First-principles data

crystal & symmetry & method & result & observed \\
\hline
monoclinic SrBiSe$_3$ & C2/m & r²SCAN+rVV10 shifted to the HSE06 gap & RI (long-wavelength limit) 3.22; high-frequency dielectric constant 10.4; refractive index n (λ = 589 nm) 4.37; Δn (long-wavelength limit) 0.499; birefringence value (Δn) at λ = 589 nm 1.181; photon energy hν at the 1 per micron onset of direct absorption 1.61 eV & - \\
chalcopyrite ZnGeAs$_2$ & - & r²SCAN shifted to the HSE06 gap & RI (long-wavelength limit) 3.49; high-frequency dielectric constant 12.2; refractive index n (λ = 589 nm) 4.43; Δn (long-wavelength limit) 0.039; birefringence value (Δn) at λ = 589 nm 0.186; photon energy hν at the 1 per micron onset of direct absorption 1.16 eV & refractive index = 3.5 (experimental value quoted from a compilation) \\
tetragonal ZnCrSi$_4$O$_{10}$ & P4/ncc & r²SCAN+U shifted to the HSE06 gap & RI (long-wavelength limit) 1.65; high-frequency dielectric constant 2.71; refractive index n (λ = 589 nm) 1.66; Δn (long-wavelength limit) 0.003; birefringence value (Δn) at λ = 589 nm 0.002; Abbe number 58 & - \\
orthorhombic Na$_5$Br$_4$Cl & Immm & r²SCAN+rVV10 shifted to the HSE06 gap & RI (long-wavelength limit) 1.67; high-frequency dielectric constant 2.80; refractive index n (λ = 589 nm) 1.70; Δn (long-wavelength limit) 0.001; birefringence value (Δn) at λ = 589 nm 0.001; Abbe number 39 & - \\
Bi3AsO7 & C2221 & r²SCAN shifted to the HSE06 gap & RI (long-wavelength limit) 2.40; high-frequency dielectric constant 5.77; refractive index n (λ = 589 nm) 2.51; Δn (long-wavelength limit) 0.044; birefringence value (Δn) at λ = 589 nm 0.049; Abbe number 16 & - \\
monoclinic Cs$_2$Tl$_2$ZnF$_6$ & C2/m & r²SCAN shifted to the HSE06 gap & RI (long-wavelength limit) 1.63; high-frequency dielectric constant 2.67; refractive index n (λ = 589 nm) 1.66; Δn (long-wavelength limit) 0.015; birefringence value (Δn) at λ = 589 nm 0.012; Abbe number 34 & - \\
monoclinic CsKMnBr$_4$ & P2$_1$/m & r²SCAN+U+rVV10 shifted to the HSE06 gap & RI (long-wavelength limit) 1.72; high-frequency dielectric constant 2.95; refractive index n (λ = 589 nm) 1.75; Δn (long-wavelength limit) 0.018; birefringence value (Δn) at λ = 589 nm 0.018; Abbe number 33 & - \\
monoclinic IrWSe$_4$ & Cm & r²SCAN+rVV10 shifted to the HSE06 gap & RI (long-wavelength limit) 3.53; high-frequency dielectric constant 12.4; refractive index n (λ = 589 nm) 3.86; Δn (long-wavelength limit) 0.800; birefringence value (Δn) at λ = 589 nm 1.007; photon energy hν at the 1 per micron onset of direct absorption 1.31 eV & - \\
cubic Fr$_2$EuAgF$_6$ & Fm$\bar{3}$m & r²SCAN shifted to the HSE06 gap & RI (long-wavelength limit) 1.67; high-frequency dielectric constant 2.79; refractive index n (λ = 589 nm) 1.77; Abbe number 5.1; photon energy hν at the 1 per micron onset of direct absorption 2.84 eV; theoretical absorption onset relative to the band gap 0.00 eV & - \\
orthorhombic CsAgSe & Cmcm & r²SCAN+rVV10 shifted to the HSE06 gap & RI (long-wavelength limit) 2.07; high-frequency dielectric constant 4.29; refractive index n (λ = 589 nm) 2.21; Δn (long-wavelength limit) 0.325; birefringence value (Δn) at λ = 589 nm 0.471; Abbe number 8.5 & - \\
rhombohedral LiTl$_3$U$_3$S$_8$ & R$\bar{3}$m & r²SCAN+rVV10 shifted to the HSE06 gap & RI (long-wavelength limit) 2.58; high-frequency dielectric constant 6.66; refractive index n (λ = 589 nm) 3.07; Δn (long-wavelength limit) 0.293; birefringence value (Δn) at λ = 589 nm 0.819; photon energy hν at the 1 per micron onset of direct absorption 2.29 eV & - \\
Ba3Sr2CaO6 & C2/m & r²SCAN shifted to the HSE06 gap & RI (long-wavelength limit) 1.89; high-frequency dielectric constant 3.58; refractive index n (λ = 589 nm) 1.93; Δn (long-wavelength limit) 0.003; birefringence value (Δn) at λ = 589 nm 0.005; Abbe number 30 & - \\
triclinic C$_{20}$H$_{28}$N$_6$O$_6$S$_2$ & P$\bar{1}$ & r²SCAN+rVV10 shifted to the HSE06 gap & RI (long-wavelength limit) 1.73; high-frequency dielectric constant 2.99; refractive index n (λ = 589 nm) 1.78; Δn (long-wavelength limit) 0.273; birefringence value (Δn) at λ = 589 nm 0.328; Abbe number 20 & - \\
orthorhombic BaAg$_2$ZrS$_4$ & I222 & r²SCAN+rVV10 shifted to the HSE06 gap & RI (long-wavelength limit) 2.55; high-frequency dielectric constant 6.49; refractive index n (λ = 589 nm) 2.83; Δn (long-wavelength limit) 0.064; birefringence value (Δn) at λ = 589 nm 0.151; photon energy hν at the 1 per micron onset of direct absorption 1.91 eV & - \\
monoclinic LaCuTe$_2$ & P2$_1$/c & r²SCAN+rVV10 shifted to the HSE06 gap & RI (long-wavelength limit) 3.38; high-frequency dielectric constant 11.4; refractive index n (λ = 589 nm) 3.75; Δn (long-wavelength limit) 0.065; birefringence value (Δn) at λ = 589 nm 0.760; photon energy hν at the 1 per micron onset of direct absorption 1.20 eV & - \\
monoclinic Li$_3$SnSiO$_4$(BO$_3$) & P2$_1$/m & r²SCAN shifted to the HSE06 gap & RI (long-wavelength limit) 1.65; high-frequency dielectric constant 2.71; refractive index n (λ = 589 nm) 1.66; Δn (long-wavelength limit) 0.056; birefringence value (Δn) at λ = 589 nm 0.058; Abbe number 61 & - \\
monoclinic Sr$_2$W$_3$O$_{10}$ & C2/m & r²SCAN+U shifted to the HSE06 gap & RI (long-wavelength limit) 2.42; high-frequency dielectric constant 5.86; refractive index n (λ = 589 nm) 2.35; Δn (long-wavelength limit) 0.196; birefringence value (Δn) at λ = 589 nm 0.266; photon energy hν at the 1 per micron onset of direct absorption 0.95 eV & - \\
tetragonal FrGdSe$_4$ & P4/nbm & r²SCAN+rVV10 shifted to the HSE06 gap & RI (long-wavelength limit) 2.58; high-frequency dielectric constant 6.67; refractive index n (λ = 589 nm) 2.90; Δn (long-wavelength limit) 0.459; birefringence value (Δn) at λ = 589 nm 0.681; photon energy hν at the 1 per micron onset of direct absorption 2.25 eV & - \\
triclinic SrAg$_2$SiSe$_3$S & P1 & r²SCAN+rVV10 shifted to the HSE06 gap & RI (long-wavelength limit) 2.55; high-frequency dielectric constant 6.50; refractive index n (λ = 589 nm) 2.76; Δn (long-wavelength limit) 0.198; birefringence value (Δn) at λ = 589 nm 0.274; photon energy hν at the 1 per micron onset of direct absorption 2.50 eV & - \\
monoclinic K$_2$BiScSe$_4$ & P2/m & r²SCAN shifted to the HSE06 gap + spin-orbit coupling & RI (long-wavelength limit) 2.74; high-frequency dielectric constant 7.51; refractive index n (λ = 589 nm) 3.31; Δn (long-wavelength limit) 0.390; birefringence value (Δn) at λ = 589 nm 0.810; photon energy hν at the 1 per micron onset of direct absorption 2.10 eV & - \\
Ba2BeNpS5 & Cmc21 & r²SCAN+rVV10 shifted to the HSE06 gap & RI (long-wavelength limit) 2.28; high-frequency dielectric constant 5.21; refractive index n (λ = 589 nm) 2.40; Δn (long-wavelength limit) 0.119; birefringence value (Δn) at λ = 589 nm 0.150; photon energy hν at the 1 per micron onset of direct absorption 2.66 eV & - \\
orthorhombic ScVO$_2$Cl$_2$ & Pmm2 & r²SCAN+U+rVV10 shifted to the HSE06 gap & RI (long-wavelength limit) 1.90; high-frequency dielectric constant 3.60; refractive index n (λ = 589 nm) 1.94; Δn (long-wavelength limit) 0.095; birefringence value (Δn) at λ = 589 nm 0.107; Abbe number 29 & - \\
monoclinic LiGaSeS & Cc & r²SCAN shifted to the HSE06 gap & RI (long-wavelength limit) 2.24; high-frequency dielectric constant 5.03; refractive index n (λ = 589 nm) 2.34; Δn (long-wavelength limit) 0.040; birefringence value (Δn) at λ = 589 nm 0.051; Abbe number 17 & - \\
triclinic C$_{14}$H$_{24}$LiP & P$\bar{1}$ & r²SCAN+rVV10 shifted to the HSE06 gap & RI (long-wavelength limit) 1.68; high-frequency dielectric constant 2.81; refractive index n (λ = 589 nm) 1.70; Δn (long-wavelength limit) 0.079; birefringence value (Δn) at λ = 589 nm 0.088; Abbe number 39 & - \\
triclinic Ni(H$_3$PO$_4$)$_2$(H$_2$PO$_4$)$_2$ & P$\bar{1}$ & r²SCAN+U+rVV10 shifted to the HSE06 gap & RI (long-wavelength limit) 1.57; high-frequency dielectric constant 2.48; refractive index n (λ = 589 nm) 1.58; Δn (long-wavelength limit) 0.060; birefringence value (Δn) at λ = 589 nm 0.062; Abbe number 83 & - \\
Cu2CrSe4 & P-42m & r²SCAN+rVV10 shifted to the HSE06 gap & RI (long-wavelength limit) 3.19; high-frequency dielectric constant 10.2; refractive index n (λ = 589 nm) 3.65; Δn (long-wavelength limit) 0.213; birefringence value (Δn) at λ = 589 nm 1.735; photon energy hν at the 1 per micron onset of direct absorption 1.44 eV & - \\
cubic NbSBr & F$\bar{4}$3m & r²SCAN shifted to the HSE06 gap & RI (long-wavelength limit) 2.88; high-frequency dielectric constant 8.29; refractive index n (λ = 589 nm) 3.15; photon energy hν at the 1 per micron onset of direct absorption 1.38 eV; theoretical absorption onset relative to the band gap 0.30 eV; photon energy hν at the 10 per micron onset of direct absorption 1.99 eV & - \\
Sn5F12 & P21/c & r²SCAN shifted to the HSE06 gap & RI (long-wavelength limit) 1.73; high-frequency dielectric constant 2.99; refractive index n (λ = 589 nm) 1.77; Δn (long-wavelength limit) 0.024; birefringence value (Δn) at λ = 589 nm 0.029; Abbe number 26 & - \\
tetragonal BaYF$_5$ & P4/mmm & r²SCAN shifted to the HSE06 gap & RI (long-wavelength limit) 1.57; high-frequency dielectric constant 2.47; refractive index n (λ = 589 nm) 1.58; Δn (long-wavelength limit) 0.019; birefringence value (Δn) at λ = 589 nm 0.019; Abbe number 96 & - \\
tetragonal Cs$_2$TlAg$_3$Cl$_6$ & P4/mmm & r²SCAN+rVV10 shifted to the HSE06 gap & RI (long-wavelength limit) 1.81; high-frequency dielectric constant 3.27; refractive index n (λ = 589 nm) 1.86; Δn (long-wavelength limit) 0.010; birefringence value (Δn) at λ = 589 nm 0.009; photon energy hν at the 1 per micron onset of direct absorption 3.82 eV & - \\
rhombohedral LiHF$_2$ & R$\bar{3}$m & r²SCAN shifted to the HSE06 gap & RI (long-wavelength limit) 1.35; high-frequency dielectric constant 1.83; refractive index n (λ = 589 nm) 1.36; Δn (long-wavelength limit) 0.090; birefringence value (Δn) at λ = 589 nm 0.092; Abbe number 140 & refractive index = 1.319 (at 589 nm, middle principal value) \\
orthorhombic Cs$_3$TaTe$_2$S$_2$ & Fmm2 & r²SCAN+rVV10 shifted to the HSE06 gap & RI (long-wavelength limit) 2.10; high-frequency dielectric constant 4.39; refractive index n (λ = 589 nm) 2.26; Δn (long-wavelength limit) 0.112; birefringence value (Δn) at λ = 589 nm 0.221; photon energy hν at the 1 per micron onset of direct absorption 2.73 eV & - \\